According to r²SCAN, ordered PbSe0.5Te0.5 [P4/nmm, tetragonal] (under biaxial strain of +0.8% in the (001) plane) has a lowest ω_opt(Γ) (< 0 if imaginary) of -51.44 cm⁻¹.

According to TPSSh, Ga2SiTe [I-42d, tetragonal] (+2% [001] uniaxial strain, lateral dimensions fixed) has a theoretical band-gap energy of 1.32 eV.

At the r2SCAN+SOC level, Hf3Mn2Pd [P4/mmm] shows an electronic DOS in a window of about ±0.2 eV centered on the Fermi energy of 0.396 states/eV per atom.

According to HSE06, Rb2ScAgCl6 [Fm-3m, cubic] (remark: without LO-TO splitting) has a maximum zone-center phonon frequency (no LO-TO splitting) of 302 cm⁻¹.

At the PBEsol level, BaSrCaFeO5 [Imm2, orthorhombic] (at 4 GPa) shows a volume of 13.1 Å³/atom.

According to r²SCAN, YAgSeS [P3m1, trigonal] (under biaxial strain of +0.5% in the (0001) plane) has a lowest ω_opt(Γ) (< 0 if imaginary) of 12.13 cm⁻¹, an orientationally averaged electronic relative permittivity εr,∞ of 6.609, a polarization-averaged long-wavelength refractive index of 2.571 and a birefringence (ne − no) of -0.025.

At the rMS-RPBEl level, TiSe [P6_3/mmc, hexagonal] (ε_[0001] = +1%, uniaxial) shows a volume of 17.2 Å³/atom. Measurements on unstrained TiSe (P63/mmc) find a volume of 17.06 Å³/atom (diffraction).

According to r²SCAN, Ca2Y2AgAuTe6 [Amm2, orthorhombic] (under biaxial strain of -2% in the (001) plane) (remark: without LO-TO splitting) has a maximum zone-center phonon frequency (no LO-TO splitting) of 181 cm⁻¹.

At the revPBE0 level, CdSbS2Br [C2/m, monoclinic] shows a theoretical band-gap energy of 3.01 eV.

According to rigid-ion Morse (force field), Ba2SnO4 [Fddd] has a bulk modulus B of 47 GPa.

According to rVV10, Mo2W2Se7S [Cm, monoclinic] (ε_[001] = -1%, uniaxial) has a theoretical band-gap energy of 0.81 eV.

At the r²SCAN level, YScPdPt [Amm2] (on the lattice of YScPdCu) shows an electronic DOS in a window of about ±0.2 eV centered on the Fermi energy of 0.670 states/eV per atom, an average Fermi velocity of 4.310 10⁵ m/s, an unscreened plasma energy averaged over polarisation directions of 4.335 eV and a product of resistivity and electron mean free path, averaged over directions of 13.14 10⁻¹⁶ Ω m².

At the PBEsol level, KAlSeTe [I2_12_12_1, orthorhombic] shows a speed of sound (shear waves, polycrystal) of 1.479 km s⁻¹ and an elastic Debye temperature θD of 156.1 K.

At the SOGGA level, RbTlO2 [R3m, rhombohedral] shows a volume of 16.6 Å³/atom.

According to HSE06, Ag2HgSnS2Se2 [Fmm2, orthorhombic] (under biaxial strain of +1.2% in the (001) plane) has a volume of 26.8 Å³/atom.

According to MS0, Sc2Sn [P6_3/mmc, hexagonal] (lattice parameters set to Ti2Sn values) has a theoretical band-gap energy of 0.00 eV.